## BaSbTe2F (C2/m)
PET-MAD-S 1.6+D3(BJ) (machine-learned potential) results
volume per atom: 31 Å^3/atom

## Ag2CdSiS2Se2 (C2), under uniaxial strain of +1.6% in the [010] direction, other dimensions fixed
DFT-r2SCAN results
average electron effective mass: 0.17 m_e

## InGa6P4Sb3 (Cm), +0.5% uniaxial strain along [010]
PBEsol+D3(BJ) results
remark: doubtful: the gap is so narrow that the bands may be crossed or inverted
calculated smallest direct gap: 0.083 eV

## PbCd2Se2Te (Immm)
DFT-HSE06 results
calculated band gap Eg: 0.0 eV

## Fe3PtPdNi7 (Pmmm), +5.4% shear strain between [010] and [001]
BEEF-vdW results
net spin moment: 1.1 Bohr magnetons per atom

## Pb3P2O8 (C2/m)
r2SCAN+rVV10 results
volume per atom: 13 Å^3/atom
measured: Pb3P2O8 (C2/c): volume = 13.93 Å³/atom (diffraction)

## Ti2Co4CuAg (P4/mmm), under an applied pressure of 10 GPa
DFT-PBEsol results
average DOS within approximately ±0.4 eV of the Fermi level: 0.733 states/eV per atom
spin polarisation of the electronic states near the Fermi level: -53.78 %
maximum spin magnetic moment on a single atom: 0.611 μB

## BaCo2Si2 (I4/mmm)
DFT-r2SCAN results
remark: doubtful: it includes the strain energy of another functional's geometry
ΔEf: -0.4 eV per atom

## HfSnPtTe6 (P3m1)
r2SCAN+D3(BJ) results
density ρ: 7.899 g/cm^3
average nearest-neighbor distance ⟨dNN⟩: 2.840 angstrom
lattice parameter a: 4.050 angstrom
c lattice constant: 18.62 angstrom
average Te-site bond length (3 nearest neighbors): 2.842 angstrom

## VSe (P63/mmc), under uniaxial strain of +2.4% in the [1-100] direction
DFT-PBEsol results
remark: not the ground state
net spin moment: 1.0 Bohr magnetons per atom

## Sc2TiO5 (Cmcm), biaxially strained by +2.4% in the (001) plane, cell otherwise fixed
rigid-ion Morse (force field) results
elastic strain energy: 19.19 meV/atom
average in-plane stress (σxx + σyy)/2 (tensile > 0): 9.355 GPa

## Na6PO5Br (F-43m)
DFT-PBEsol results
average electron effective mass: 0.42 m_e

## Ga2Al2N3P (Cm)
DFT-r2SCAN results
volume per atom: 13 Å^3/atom

## AmS2 (P21/m)
MS1 results
remark: not the ground state
net spin moment: 0.0 Bohr magnetons per atom

## LuCu6N8 (Fm-3m), at the lattice parameters of LuCu6O8
DFT-HSE06 results
net spin moment: 0.2 Bohr magnetons per atom

## NiPtSe2 (Pnnm)
MS-B86bl results
calculated band gap Eg: 0.0 eV

## NaAg2YCl6 (R3)
DFT-r2SCAN results
volume per atom: 25 Å^3/atom

## Rb4K8SbAsBi2 (Imm2), under an applied pressure of 1 GPa
vdW-DF-C09 results
remark: doubtful: the gap is so narrow that the bands may be crossed or inverted
calculated smallest direct gap: 0.074 eV

## Zr6RuTeSe (P-6)
revTPSS results
average DOS within approximately ±0.2 eV of the Fermi level: 0.788 states/eV per atom

## AgLuS2 (R-3m)
rMS-RPBEl results
remark: doubtful: it includes the strain energy of another functional's geometry
ΔEf: -1.2 eV per atom

## BaClI (C2/m)
DFT-HSE06 results
calculated smallest direct gap: 5.414 eV

## NiPt3Se4 (Fmmm)
DFT-PBEsol results
volume per atom: 21 Å^3/atom

## In3Al2P5 (C2/m), biaxial ε∥ = +1.2%, (001) plane
DFT (LDA) results
calculated band gap Eg: 0.0 eV
measured: In3Al2P5 (alloy, P63mc): band gap = 2.23 eV (nanostructure, 300 K, photoluminescence)

## RhPt5 (Cmmm)
HSEsol results
volume per atom: 15 Å^3/atom

## MgMnCu2N (P4/mmm)
DFT-HSE06 results
remark: not the ground state; doubtful: it includes the strain energy of another functional's geometry
ΔEf: 0.1 eV per atom

## CoIrNiSi6 (P3m1)
DFT-HSE06 results
calculated band gap Eg: 0.0 eV

## ZrTeS2 (Pm)
r2SCAN+D3(BJ) results
ΔEf: -1.2 eV per atom

## SnO (Pmn21), shear strain of +5.4% between the [001] and [010] directions
DFT (LDA) results
calculated smallest direct gap: 2.017 eV
measured: unstrained SnO (P4/nmm): smallest direct gap = 2.27 eV

## C10HgMn2O10 (P-1), at 3 GPa
r2SCAN+rVV10 results
distance from O to its farthest first-shell neighbor: 1.148 angstrom
(V − V0)/V0: -12.25 %

## 6H hexagonal perovskite Ba3SrTa2O9, biaxial ε∥ = +0.8%, (0001) plane
DFT-HSE06 results
calculated smallest direct gap: 5.758 eV
elastic strain energy: 0.707 meV/atom
average in-plane stress (σxx + σyy)/2 (tensile > 0): 1.390 GPa

## rock-salt ZnO, under uniaxial strain of -1.5% in the [111] direction, other dimensions fixed
PBEsol+D3(BJ) results
calculated smallest direct gap: 2.528 eV
measured: unstrained ZnO (hexagonal, P63mc): band gap = 3.3 eV

## C4Cl3CoO4Ge (R3)
r2SCAN+D3(BJ) results
calculated band gap Eg: 3.3 eV